| Compound | Space group | Case | Method | Remark | Calculated band gap Eg [eV] | experiment |
|---|---|---|---|---|---|---|
| LiY2SbO6 | #146 | - | HSE06 hybrid DFT | - | 5.69 | - |
| AgBi5Se8 | #216 | - | G0W0 with spin-orbit coupling | - | 1.18 | - |
| ScAlGeO5 | #55 | - | TASK | - | 5.03 | - |
| Mg2HgSe3 | #9 | - | HSE06 with spin-orbit coupling | - | 2.09 | - |
| Na2BaHgTe2 | P-3m1 | - | HSE06 hybrid DFT | - | 1.65 | - |
| Ti6N7 | #143 | nonmagnetic calculation | r2SCAN meta-GGA | - | 0.00 | - |
| gamma-TCP | - | - | HSE06 hybrid DFT | - | 7.44 | - |
| Na6SrBr8 | #225 | - | HSE06 hybrid DFT | - | 5.50 | - |
| LaAgTe2 | #113 | - | HSE06 hybrid DFT | - | 1.64 | - |
| rock-salt MnO | Fm-3m | - | r2SCAN+rVV10 | - | 1.68 | band gap 3.9 eV |
| Sr24UW7N32 | #1 | nonmagnetic calculation | r2SCANh | - | 2.01 | - |
| DyMgNi4 | #216 | - | r2SCAN meta-GGA | 4f levels left out | 0.00 | - |
| BaPdS | #139 | - | HSE06 hybrid DFT | - | 0.83 | - |
| LiAgAu2Ti2O6 | #12 | - | HSE06 hybrid DFT | - | 2.03 | - |
| GdSc22AlTe12S24 | #6 | - | HSE06 hybrid DFT | - | 1.54 | - |
| Cu2BeGeSe4 | I-42m | - | HSE06 hybrid DFT | - | 0.71 | - |